Calculated properties

PET-OMat-S (machine-learned potential) gives the As_Ta defect in tantalum oxide Ta2O5 (space group Cmmm) (1 out of 12) a ΔE_sub of 7.07 eV. PET-OMAD-S (machine-learned potential) gives the (100) surface of Ga5NP4 (space group Imm2) (t_film = 3.7 Å) a γ_surf of 0.67 J m-2. PET-OMat-S (machine-learned potential) gives the rubidium gadolinium selenide RbGdSe2 (space group R-3m) a volume of 31.9 Å³/atom. As measured, RbGdSe2 (R-3m) has a volume of 30.84 Å³/atom (153 K, diffraction). HSE06 gives the S_O defect in ilmenite-type MgGeO3 (1 out of 24) a theoretical widest DOS gap near the Fermi level E_F of 4.743 eV and a theoretical gap between the highest occupied and lowest unoccupied levels of 4.743 eV. Experimentally, undoped MgGeO3 (Pbca) has an optical gap of 5.68 eV (polycrystal, 295 K, diffuse reflectance). r2SCAN gives the neutral Va_Hf defect in HfTiMnRh intermetallic (space group P4mm) (32 atoms/cell) an electronic DOS in a window of about ±0.4 eV centered on the Fermi energy of 0.453 states/eV per atom, a spin polarisation near the Fermi level of -36.83 %, a total magnetic moment per cell of 2.937 μ_B and a maximum site-projected spin moment of 1.325 μ_B. r2SCAN gives the (001) surface of V4SbSe8 (space group F-43m) (t_film = 10.2 Å) a magnetic moment of 0.58 Bohr magnetons per atom. SCAN+rVV10 predicts that the neutral Va_Pd defect (site 6 of 7) in Pd11In5 intermetallic (space group P2/m) (32-atom supercell, In-rich conditions) (remark: doubtful: it includes the strain energy of another functional's geometry) has a ΔE_f of 0.64 eV. HISS gives the Ga_Al defect (site 1 of 2) in TiCoAl intermetallic (space group P63/mmc) (1 out of 12) (remark: doubtful: the average over energy may be far from the value at the Fermi level itself, and can even change the other way) an electronic DOS in a window of about ±0.4 eV centered on the Fermi energy of 0.175 states/eV per atom. r2SCAN predicts that the rubidium lead arsenide RbPbAs (space group P63mc) has a theoretical widest DOS gap near the Fermi level E_F of 0.570 eV and a theoretical gap between the highest occupied and lowest unoccupied levels of 0.570 eV. r2SCAN gives a (001) film of Nb (about 14 Å thick, with Ti for the outermost Nb) a magnetic moment of 0.58 Bohr magnetons per atom. HLE16 gives the Se_Br defect in KIBr2 (space group R-3m) (1 out of 14) a total magnetic moment per cell of 1.003 μ_B and a maximum site-projected spin moment of 0.461 μ_B. r2SCAN predicts that MgRh2Zn intermetallic (space group P4/mmm) has an electronic DOS in a window of about ±0.4 eV centered on the Fermi energy of 0.731 states/eV per atom. TM gives the magnesium zirconium nitride MgZr2N3 (space group Pnma) an electronic DOS in a window of about ±0.4 eV centered on the Fermi energy of 0.170 states/eV per atom. rVV10 predicts that a sheet of Mo4S5Se2Te (space group Pm) (3 layers) has an average electron effective mass of 0.59 m0. r²SCAN+rVV10 predicts that the neutral S_i defect in nickel niobium sulfide NiNb2S6 (space group C2/m) (27-atom supercell, referenced to the pure elements) has a ΔE_f of 1.04 eV. PBEsol predicts that a neutral Co vacancy (next to 6 Ag and 6 Co) in Co2Ag2Cu (space group R3m) (35-atom cell, from the pure elements) has a ΔE_f of 0.60 eV. r2SCAN gives the neutral Va_Rb defect (16-fold site) in rubidium gold oxide Rb4Au2O (space group C2/m) (35-atom supercell, referenced to the pure elements) a ΔE_f of 2.05 eV. HSE06 gives Se substituting for S in Zr2S (space group P-3m1) (1 in 9) an electronic DOS in a window of about ±0.4 eV centered on the Fermi energy of 0.328 states/eV per atom. PET-OMat-S (machine-learned potential) gives CuAgZnSnS4 (space group P21) a formation enthalpy of -0.39 eV/atom. HSE03+SOC predicts that the (001) surface of CsAuTe (space group Pmma) (7.3 Å film) (remark: doubtful: it includes the strain energy of another functional's geometry) has a γ_surf of 0.07 J m-2. SG4 predicts that the neutral Va_Mg defect in Ba3Mg2Al7 intermetallic (space group C2/m) (36-atom supercell, referenced to the pure elements) (remark: doubtful: it includes the strain energy of another functional's geometry) has a ΔE_f of 1.18 eV. vdW-DF-cx predicts that the lanthanum platinum nitride La2PtN2 (space group I4/mmm) (remark: doubtful: it includes the strain energy of another functional's geometry) has a formation enthalpy of -1.41 eV/atom. HSE06 predicts that the (110) surface of Mn2RuSn intermetallic (space group F-43m) (t_film = 4.3 Å) has a magnetic moment of 2.23 Bohr magnetons per atom. PBEsol predicts that the neutral Mg_Bi defect in Mg4Bi3 intermetallic (space group I-43d) (28 atoms/cell) has an electronic DOS in a window of about ±0.4 eV centered on the Fermi energy of 0.355 states/eV per atom.